Computed values

- AgAu₅In₄Sb₄ in P1̄, +0.5% biaxial strain in the (100) plane: MACE-MPA-0 (machine-learned potential) elastic strain energy 0.209 meV atom⁻¹, average in-plane stress (tensile positive) 0.290 GPa
- K2FeSe2 in Ibam: LDA maximum spin magnetic moment on a single atom 3.249 μ_B
- Y6NiGe2 in P-62m, +2% biaxial strain in the (10-10) plane: r2SCAN near-Fermi-level density of states (DOS, window half-width ≈ 0.2 eV) 1.250 states/eV per atom, elastic strain energy 3.919 meV atom⁻¹, average in-plane stress (tensile positive) 1.377 GPa
- TiNb₃S₈ in P3̄m1: GFN1-xTB (tight binding) (remark: doubtful: it relaxed to a cell whose proportions differ from the given one's by over 8%) average volume per atom 15.5 Å³/atom
- BaAl₂TiO₆ in P4/mmm, on the lattice of BaAl2HfO6: r2SCAN electron effective mass 1.06 m_e
- CdFe2O4 in Imma: HSE06 transverse acoustic velocity v_T in polycrystalline form 3.356 km/s, θ_D^el 494.6 K
- Ag₂FeGeSe₄ in Pmn2₁: PET-OMat-S (machine-learned potential) (remark: not the ground state) average volume per atom 25.4 Å³/atom
- Cd₄Zn₂S₃Te₃ in P3m1: Stillinger-Weber (force field) (remark: without LO-TO splitting) highest-frequency Γ mode without LO–TO splitting 410 cm^-1
- Ga2S2Te in R-3m: r2SCAN+D3(BJ) near-Fermi-level density of states (DOS, window half-width ≈ 0.2 eV) 0.216 states/eV per atom
- InAl₂N₂As in P3m1: AM05 near-Fermi-level density of states (DOS, window half-width ≈ 0.4 eV) 0.203 states/eV per atom
- NbC in P6₃/mmc: HSE06 average volume per atom 11.0 Å³/atom; vs measured: NbC (Fm-3m): volume = 11.16 Å³/atom (diffraction)
- PdSiSe3 in C2/m: r2SCAN+rVV10 average volume per atom 23.9 Å³/atom